Computed values

Compound & Symmetry & System & Method & Remark & Result & expt. \\
\hline
CeAl2 & Fd-3m & neutral Al vacancy, 24-atom cell & PBEsol & - & D(E) averaged from about 0.4 eV below to about 0.4 eV above E$_F$ 1.948 states/eV per atom; near-E$_F$ spin polarization 42.84 %; total magnetization of the cell 6.053 μ_B; largest local spin magnetic moment μ$_{spin}$ 0.647 μ_B & - \\
In$_3$NAs$_2$ & P3m1 & point defect V$_{In}^{0}$ (next to 4 As), 24-atom cell & LDA & - & D(E) averaged from about 0.4 eV below to about 0.4 eV above E$_F$ 0.291 states/eV per atom & - \\
Hf$_3$Nb$_2$Ga$_3$ & P6$_3$/mcm & point defect Nb$_{Ga}^{0}$, 32-atom cell & LDA & - & D(E) averaged from about 0.4 eV below to about 0.4 eV above E$_F$ 0.574 states/eV per atom & - \\
NbWSe$_2$Te$_2$ & P-6m2 & - & LDA & doubtful & D(E) averaged from about 0.4 eV below to about 0.4 eV above E$_F$ 0.491 states/eV per atom & - \\
V$_2$CO$_2$ & - & 2D sheet & PBEsol & - & D(E) averaged from about 0.4 eV below to about 0.4 eV above E$_F$ 0.696 states/eV per atom; near-E$_F$ spin polarization 24.16 %; largest local spin magnetic moment μ$_{spin}$ 0.361 μ_B & - \\
Heusler LuAu$_2$In & - & point defect Ag$_{In}$, 1 in 8 & PBE & - & D(E) averaged from about 0.4 eV below to about 0.4 eV above E$_F$ 0.400 states/eV per atom & - \\
SrSi$_2$ & P-3m1 & point defect Sb$_{Si}$, 1 in 18 & PBE & - & D(E) averaged from about 0.4 eV below to about 0.4 eV above E$_F$ 0.259 states/eV per atom & - \\
TiMoS$_2$Se$_2$ & P3m1 & point defect As$_{S}$ (next to 3 Mo), 1 in 8 & r2SCAN+rVV10 & - & D(E) averaged from about 0.4 eV below to about 0.4 eV above E$_F$ 0.351 states/eV per atom & - \\
CdSn$_5$O$_6$ & Pm & point defect N$_{O}$ (site 3 of 6), 16.7% N & LDA (VWN) & - & D(E) averaged from about 0.4 eV below to about 0.4 eV above E$_F$ 0.177 states/eV per atom & - \\
Nb2W3C2N3 & P-6m2 & B substituting for C, 1 in 8 & PBE & - & D(E) averaged from about 0.4 eV below to about 0.4 eV above E$_F$ 0.291 states/eV per atom & - \\
ilmenite-type CoTiO$_3$ & - & - & PBEsol & - & D(E) averaged from about 0.4 eV below to about 0.4 eV above E$_F$ 0.492 states/eV per atom; near-E$_F$ spin polarization -97.41 %; highest phonon frequency at q = 0 for the cell used in the calculation 652.2 cm^-1; largest local spin magnetic moment μ$_{spin}$ 2.419 μ_B & ordered moment = 3.08 μB (ilmenite, for Co, 1.5 K, neutron powder diffraction) \\
WMo7N8 & Pmm2 & P substituting for N (site 3 of 4), 12.5% P & MS2 & - & D(E) averaged from about 0.4 eV below to about 0.4 eV above E$_F$ 0.418 states/eV per atom & - \\
GeSi6C6Sn & Cm & - & PBE & - & D(E) averaged from about 0.4 eV below to about 0.4 eV above E$_F$ 0.130 states/eV per atom & - \\
BaSrRu$_2$O$_6$ & Imm2 & point defect N$_{O}$ (site 2 of 3), 16.7% N & SCAN & - & D(E) averaged from about 0.4 eV below to about 0.4 eV above E$_F$ 0.345 states/eV per atom; total magnetization of the cell 0.001 μ_B; largest local spin magnetic moment μ$_{spin}$ 0.000 μ_B & - \\
IrGa$_3$ & P4$_2$/mnm & point defect Mn$_{Ir}$, 12.5% Mn & PBE & - & D(E) averaged from about 0.4 eV below to about 0.4 eV above E$_F$ 0.294 states/eV per atom & - \\
ScPtIn & P31m & point defect In$_{Sc}^{0}$, 27-atom cell & PBEsol & - & D(E) averaged from about 0.4 eV below to about 0.4 eV above E$_F$ 0.524 states/eV per atom & - \\
Ge$_2$SbGaTe$_5$ & P3m1 & point defect P$_{Te}$ (next to 3 Ge and 3 Sb), 20% P & rev-vdW-DF2 & - & D(E) averaged from about 0.4 eV below to about 0.4 eV above E$_F$ 0.403 states/eV per atom & - \\
Hf2TiNiSi4 & Pm & - & PBEsol & - & D(E) averaged from about 0.4 eV below to about 0.4 eV above E$_F$ 0.523 states/eV per atom; energy of mixing ΔE$_{mix}$ (reference states: Ti$_3$NiSi$_4$ and Hf$_3$NiSi$_4$, both in space group Pm) 17.30 meV atom⁻¹ & - \\
polydymite (Ni$_3$S$_4$) & - & point defect Ga$_{Ni}$ (6-fold site), 16.7% Ga & PBEsol & - & D(E) averaged from about 0.4 eV below to about 0.4 eV above E$_F$ 0.624 states/eV per atom & - \\
theta-CuGa$_2$ & - & point defect Ga$_{i}^{0}$, 24-atom cell & LDA & - & D(E) averaged from about 0.4 eV below to about 0.4 eV above E$_F$ 0.265 states/eV per atom & - \\
Ca$_3$Hf$_3$Sn$_2$C$_2$ & P-4m2 & - & PBEsol & doubtful: the average over energy may be far from the value at the Fermi level itself, and can even change the other way & D(E) averaged from about 0.4 eV below to about 0.4 eV above E$_F$ 0.471 states/eV per atom & - \\
TaNbMo$_2$P$_4$ & Amm2 & point defect W$_{Mo}$ (site 1 of 2), 1 in 6 & PBE & doubtful: it relaxed to a cell whose proportions differ from the given one's by over 8% & D(E) averaged from about 0.4 eV below to about 0.4 eV above E$_F$ 0.430 states/eV per atom & - \\
Hf$_2$ZrTiN$_4$ & Pmmm & point defect C$_{N}$ (next to 4 Hf and 2 Ti), 25% C & PBEsol & - & D(E) averaged from about 0.4 eV below to about 0.4 eV above E$_F$ 0.312 states/eV per atom & - \\
TaNb5N6 & P-6m2 & - & WC & - & D(E) averaged from about 0.4 eV below to about 0.4 eV above E$_F$ 0.147 states/eV per atom & - \\